formula & symmetry & case & method & remark & result & experiment \\
\hline
TeI$_{3}$ & Cm & - & r2SCAN+D3(BJ) & - & atomic volume 42.7 Å3/atom & - \\
Ga$_{2}$SnSiSe$_{2}$ & R3m & - & r2SCAN+rVV10 & - & frequency of the lowest Γ-point optical mode (negative values denote imaginary frequencies) 45.42 cm-1 & - \\
CaIrGa$_{3}$ & I4mm & - & DFT-PBEsol & - & atomic volume 19.0 Å3/atom & - \\
HRhS2 & Pmn21 & +2% biaxial strain in the (010) plane, other dimensions held & r2SCAN+D3(BJ) & - & frequency of the lowest Γ-point optical mode (negative values denote imaginary frequencies) 92.14 cm-1 & - \\
Cd$_{3}$SeTe$_{2}$ & Imm2 & - & MS-B86bl & - & formation energy from the elements -0.49 eV/atom & - \\
Mo$_{3}$Ge$_{2}$Sn & P3m1 & - & DFT-HSE06 & doubtful: it includes the strain energy of another functional's geometry & formation energy from the elements 0.64 eV/atom & - \\
Mn2Fe2PdPt & P2/m & - & DFT-HSE06 & not the ground state & atomic volume 14.8 Å3/atom & - \\
FeCoSi$_{2}$ & C2/m & - & DFT-PBEsol & - & DOS within ~0.4 eV of E$_{F}$ 0.556 states/eV per atom; spin polarization near E$_{F}$ 35.50 %; highest phonon frequency at q = 0 for the cell used in the calculation 378.6 cm-1; highest spin magnetic moment among all atomic sites 0.541 μB & - \\
Mg2SiO4 & I-42d & at 3 GPa & DFT-r2SCAN & - & atomic volume 10.6 Å3/atom & Mg2SiO4 (Pnma) at ambient pressure: volume 10.33 Å³/atom (298 K, diffraction) \\
Ti$_{2}$FeCoAl$_{8}$ & I4/mmm & - & DFT-r2SCAN & - & S-wave velocity of the polycrystalline material 4.058 km/s; Debye temperature from elastic constants 554.1 K & - \\
Rb$_{2}$KPdF$_{6}$ & I4/m & - & DFT-PBEsol & - & computed band gap 0.00 eV & - \\
TiTa2Si6 & C222 & - & WC & doubtful: it includes the strain energy of another functional's geometry & formation energy from the elements -0.59 eV/atom & - \\
Ca$_{3}$Zn & P$\bar{6}$m2 & - & DFT-HSE06 & - & formation energy from the elements 0.00 eV/atom & - \\
TaRhNi2 & I-4m2 & - & MACE-MPA-0 (machine-learned potential) & - & formation energy from the elements -0.42 eV/atom & - \\
LuWN$_{3}$ & P2$_{1}$/m & - & DFT-PBEsol & - & average Lu-site bond length (6 nearest neighbors) 2.305 Å & - \\
RbBaP & F$\bar{4}$3m & - & PET-OMAD-S (machine-learned potential) & without LO-TO splitting & maximum zone-center phonon frequency (no LO-TO splitting) 161 cm-1 & - \\